DFT results

Within r2SCAN meta-GGA, CdInAlSe4 in I-4 is found to have an electron effective mass of 0.18 electron masses.
Ga3In2As4Sb in Imm2 was studied in PET-OMat-S (machine-learned potential), where its elastic Debye temperature equals 257.0 K.
BaAgO2 in Cmmm was studied in r2SCAN meta-GGA (remark: doubtful), where its density equals 6.511 g/cm³.
Within GFN1-xTB (tight binding), Si7C in Pmm2 (-2.4% uniaxial strain parallel to [010]) is found to have an energy relative to the unstrained cell of 5.306 meV/atom and a uniaxial stress, positive in tension of -3.778 GPa.
Mn2CoGe in F-43m (-3% biaxial strain in the (001) plane, other dimensions held) was studied in DFT (PBEsol), where its lowest optical phonon at the zone centre (negative if imaginary) equals 240.0 cm⁻¹.
CsRbSrTe2O8 in R3m was studied in r2SCAN meta-GGA, where its density equals 4.679 g/cm³, its mean distance to the nearest neighbour equals 2.022 Å, its lattice constant a equals 6.100 Å and its mean distance from the Te site to its 4 nearest neighbours equals 1.821 Å.
Ba2CuO3 in Immm was studied in DFT-LDA, where its volume equals 16 Å³ per atom.
MnRh2Al3 in P4/mmm ((001) plane strained biaxially by -1.5%) was studied in HISS, where its magnetic moment equals 0.5 μB per atom.
Within r2SCAN meta-GGA, pseudowollastonite-type SrSiO3 ((001) plane strained biaxially by +3.6%) (remark: without LO-TO splitting) is found to have a highest zone-center phonon of 1135 cm⁻¹.
Within DFT (PBEsol), Pd2Au in Immm is found to have a density of states within about 0.2 eV of the Fermi level of 1.446 states/eV per atom, a mean Fermi velocity of 2.809 10⁵ m/s, a Drude plasma energy (mean over directions) of 6.283 eV and a resistivity times mean free path, ρλ (mean over directions) of 6.529 10⁻¹⁶ Ω m².
Within r2SCAN meta-GGA, HfFeIrAl in F-43m (cell parameters taken from HfFeIrIn) (remark: doubtful: the run may have ended in a false, metastable or unconverged electronic or spin state; without LO-TO splitting) is found to have a highest zone-center phonon of 225 cm⁻¹.
Ni3In2Se2 in R-3m ((11-20) plane strained biaxially by -0.75%) was studied in r2SCAN meta-GGA, where its theoretical band gap equals 0.0 eV.
ordered Mg0.25Cd0.75S in P-43m ((001) plane strained biaxially by -1.6%) was studied in MS2, where its volume equals 24 Å³ per atom.
Within PET-MAD-S 1.6 (machine-learned potential), ordered Ge2.5Si1.5C in R3m is found to have a bulk modulus of 99 GPa.
BaBe2PAs in I4mm was studied in r2SCAN meta-GGA, where its volume equals 19 Å³ per atom.
Within DFT (PBEsol), PtCoO2 in R-3m is found to have a phonon-limited resistivity at 300 K of 4 μΩ cm. When PtCoO2 (R-3m) is measured, the resistivity is 1.8 μΩ cm (delafossite 3R, single crystal, in the basal plane, 295 K, electrical transport).
Within GFN1-xTB (tight binding), GaB3PAs3 in Cm (remark: without LO-TO splitting) is found to have a highest zone-center phonon of 680 cm⁻¹.
Within HSE06+D3, InS in R-3m (shear strain of +1.5% between the [11-20] and [0001] directions) is found to have a theoretical smallest direct gap of 1.742 eV, an energy relative to the unstrained cell of 0.097 meV/atom and a shear stress of 0.084 GPa. Experiment gives unstrained InS (β, orthorhombic) a smallest direct gap of 2.58 eV.
ordered GaP0.25As0.75 in Amm2 was studied in DFT-LDA, where its formation energy equals -0.3 eV per atom.
Within DFT (PBEsol), Ba3GaO5 in I4/mcm is found to have a volume of 17 Å³ per atom.
Sr2AgMg in Amm2 was studied in MACE-MPA-0 (machine-learned potential), where its volume equals 36 Å³ per atom.
Within r²SCAN+D3(BJ), TeO3 in R-3c is found to have a static dielectric constant of 13.
Within HSE06 hybrid DFT, ScGaAlN3 in Imm2 (pressurized to 7.5 GPa) is found to have a theoretical smallest direct gap of 3.400 eV.
Within r2SCAN meta-GGA, Zn4As2IBr in I-4 ((100) plane strained biaxially by -1.6%) (remark: without LO-TO splitting) is found to have a highest zone-center phonon of 299 cm⁻¹.
Within PET-OMAD-S (machine-learned potential), In5Ga2Sb7 in R3m is found to have a shear modulus (Hill average) of 21.33 GPa, a Young's modulus (Hill average) of 54.78 GPa, an elastic constant C11 of 73.61 GPa, an elastic constant C12 of 25.93 GPa, an elastic constant C13 of 25.38 GPa and an elastic constant C33 of 80.45 GPa.
Within DD-r²SCANH, Gd2Si2O7 in C2/m (pressurized to 20 GPa) is found to have a magnetic moment of 1.3 μB per atom.
Within HSE06 hybrid DFT, NaSbTe2 in P4mm is found to have a theoretical band gap of 0.3 eV. As measured, NaSbTe2 (alloy, Fm-3m) has a band gap of 0.47 eV.
Within rSCAN, TiZn2Sb in I-4m2 (cell parameters taken from ZrZn2Sb) is found to have a density of states within about 0.2 eV of the Fermi level of 0.514 states/eV per atom and a mean Fermi velocity of 3.837 10⁵ m/s.
Within r²SCAN+SOC, AuGa5 in P-62m is found to have a theoretical band gap of 0.0 eV.
LaAgAu3 in Imm2 was studied in HSE06 hybrid DFT, where its density of states within about 0.4 eV of the Fermi level equals 0.339 states/eV per atom and its highest zone-centre vibration of the computed cell equals 174.5 cm⁻¹.
TiIrCoAl in F-43m was studied in SCAN, where its density of states within about 0.2 eV of the Fermi level equals 0.247 states/eV per atom, its mean Fermi velocity equals 5.020 10⁵ m/s, its spin polarisation near the Fermi level equals 99.98 % and its largest spin moment on one atom equals 1.330 μB.
Within BLYP, Pd2SiGe2 in Cm is found to have a theoretical band gap of 0.0 eV.